Simulation summary

We ran r2SCAN+rVV10 on H4FeNiO4 (P2/m, no. 10) and found that its calculated band gap is 0.59 eV.
We ran DFT (LDA) on MoSSe (P-6m2, no. 187) and found that its cell volume per atom is 18.1 Å^3/atom.
We ran DFT-PBE on Ag3BO3 (R-3c) (+0.75% biaxial strain in the (0001) plane) and found that its electron band mass is 0.57 m_0.
When tetranickel nitride (Pm-3m, no. 221) ((110) in-plane biaxial strain of +1%, no out-of-plane cell relaxation) is calculated with MACE-MPA-0 (machine-learned potential), the energy relative to the unstrained structure is 2.759 meV/atom and the mean in-plane stress σ∥ (positive = tensile) is 4.292 GPa.
When CaZrO3 (P3m1) (+2% biaxial strain in the (0001) plane) is calculated with GW (G0W0@PBE), the calculated smallest valence-to-conduction band gap at the same k-point is 5.400 eV.
When CdK6Te4 (P63mc, no. 186) is calculated with r2SCAN+D3(BJ) (remark: doubtful: it includes the strain energy of another functional's geometry), the enthalpy of formation is -1.16 eV per atom.
We ran PET-OMAD-S+D3(BJ) (machine-learned potential) on Ge5SiN8 (I-4) and found that its Hill-averaged shear modulus GH is 102.0 GPa, its Young's modulus (Voigt–Reuss–Hill average) is 262.3 GPa, its second-order elastic constant C11 is 277.3 GPa, its second-order elastic constant C12 is 166.5 GPa, its second-order elastic constant C13 is 167.0 GPa and its second-order elastic constant C33 is 280.9 GPa.
When In4B2As3Sb3 (C2, no. 5) is calculated with r2SCAN+rVV10 (remark: doubtful: it includes the strain energy of another functional's geometry), the enthalpy of formation is 0.00 eV per atom.
When ordered ZnTe0.25Se0.75 (P-43m, no. 215) is calculated with DFT-PBE, the cell volume per atom is 24.9 Å^3/atom.
When Ag4NaBr5 (C2/m, no. 12) is calculated with WC, the electron band mass is 0.21 m_0.
When thallium bismuth sulfide (R-3m, no. 166) (under 1.5 GPa pressure) is calculated with PET-OMAD-S (machine-learned potential), the cell volume per atom is 25.2 Å^3/atom. As measured, TlBiS2 (R-3m) at ambient pressure has a volume of 26.59 Å³/atom (295 K, diffraction).
When ordered Hf0.5Zr0.5SiO4 (I-4m2, no. 119) (under 20 GPa pressure) is calculated with GLLB-SC, the calculated smallest valence-to-conduction band gap at the same k-point is 9.168 eV.
When C15 Laves phase Pd2Ba (Fd-3m, no. 227) (biaxial ε∥ = +1.6%, (001) plane) is calculated with TPSS (remark: doubtful), the DOS within ~0.2 eV of EF is 0.220 states/eV per atom.
When orthorhombic tridymite (silicon dioxide) (C2221, no. 20) (biaxial ε∥ = +1.2%, (001) plane) is calculated with DFT-PBE, the longest center-to-vertex distance in the Si coordination polyhedron is 1.626 Å and the (001) out-of-plane strain is 0.145 %.
We ran HSE06@PBE on beta-Li2SO4 (P21/c) (-1% uniaxial strain along [010]) and found that its calculated band gap is 7.94 eV.
When aluminum is calculated with PET-MAD-S 1.6 (machine-learned potential), the Hill-averaged shear modulus GH is 31.26 GPa, the Young's modulus (Voigt–Reuss–Hill average) is 83.36 GPa, the second-order elastic constant C11 is 115.2 GPa, the second-order elastic constant C12 is 67.53 GPa and the second-order elastic constant C44 is 37.45 GPa. Experimentally, it has a shear modulus of 26 GPa (bulk), a Young's modulus of 71 GPa (face-centered cubic), a C11 of 108.2 GPa (fcc, single crystal, 298 K), a C12 of 61 GPa (fcc, single crystal, 298 K) and a C44 of 28.3 GPa (at room temperature, on a single crystal).
We ran DFT-PBEsol on VMn (Pm-3m) (-1% biaxial strain in the (001) plane) and found that its ρ is 7.815 g/cm³, its mean NN distance is 2.445 Å, its shortest V–neighbor distance in the first coordination shell is 2.445 Å, its longest center-to-vertex distance in the V coordination polyhedron is 2.445 Å and its (001) out-of-plane strain is 0.507 %.
We ran MACE-MPA-0 (machine-learned potential) on PbSnGe2 (P-4m2, no. 115) (uniaxial strain ∥ [100]: -0.75%) and found that its energy relative to the unstrained structure is 0.225 meV/atom and its uniaxial normal stress (compression negative) is -0.325 GPa.
When ferroelectric LN ((0001) in-plane biaxial strain of +3%, no out-of-plane cell relaxation) is calculated with HSE06@PBE, the calculated band gap is 5.32 eV. In the lab, unstrained LiNbO3 (ferroelectric, congruent, R3c) shows an optical gap of 3.94 eV (UV-VIS absorption).
When ilmenite-type MnSnO3 (R-3) (-2.25% biaxial strain in the (0001) plane) is calculated with DFT-PBEsol, the maximum atom-resolved spin moment is 4.300 Bohr magnetons.
When Sn4PbS5 (I4/mmm, no. 139) is calculated with PET-OMAD-S (machine-learned potential) (remark: without LO-TO splitting), the highest Γ-point phonon frequency is 206 cm-1.
When Cd3SeTe2 (I-4m2, no. 119) (uniaxial strain ∥ [100]: -2.4%) is calculated with DFT (r2SCAN), the calculated band gap is 0.96 eV.
When ordered WGe0.6Si1.4 (Fmm2, no. 42) (uniaxial strain ∥ [100]: -1%) is calculated with DFT-PBE, the cell parameter a is 4.572 Å, the b-axis lattice constant is 23.11 Å, the lattice parameter c is 8.006 Å, the ρ is 10.47 g/cm³, the mean NN distance is 2.621 Å and the shortest Ge–neighbor distance in the first coordination shell is 2.624 Å.
We ran hybrid DFT (HSE06) on a 2D sheet of InYTe2Cl2 (remark: doubtful) and found that its conduction band minimum below the vacuum level is 3.55 eV.
We ran DFT-PBEsol on cesium silver antimony chloride double perovskite (biaxial ε∥ = +2%, (110) plane) and found that its reciprocal of the direction-averaged inverse hole effective mass is 0.366 m_0, its energy relative to the unstrained structure is 2.783 meV/atom and its mean in-plane stress σ∥ (positive = tensile) is 0.791 GPa.
When ordered Hf0.25Zr0.75S2 (Amm2, no. 38) is calculated with DFT-PBE, the calculated band gap is 0.84 eV.
We ran MACE-MPA-0 (machine-learned potential) on Pb2SnTiO6 (P4/mmm) and found that its enthalpy of formation is -1.97 eV per atom.
We ran DFT-PBE on Ni2SiAs (Pmn21, no. 31) and found that its ρ is 6.885 g/cm³, its mean NN distance is 2.334 Å, its cell parameter a is 3.455 Å, its b-axis lattice constant is 5.288 Å, its lattice parameter c is 5.818 Å and its average Si-site bond length (8 nearest neighbors) is 2.483 Å.
We ran GW (G0W0@LDA) on berndtite (tin(IV) sulfide) (P-3m1, no. 164) (biaxial ε∥ = -1.6%, (0001) plane) and found that its calculated smallest valence-to-conduction band gap at the same k-point is 2.671 eV. Experimentally, unstrained SnS2 (CdI2 type (C6), P-3m1) has a smallest direct gap of 2.88 eV (direct transition, optical absorption).
We ran DFT-PBEsol on CoRuSi2 (P4/mmm, no. 123) (biaxial ε∥ = -1.5%, (001) plane) and found that its cell volume per atom is 11.2 Å^3/atom.
When Cu3Li (I4/mmm, no. 139) is calculated with MS2, the calculated band gap is 0.00 eV.
We ran DFT-PBEsol on hcp copper (P63/mmc, no. 194) and found that its second-order elastic constant C33 is 286.7 GPa and its second-order elastic constant C44 is 45.54 GPa.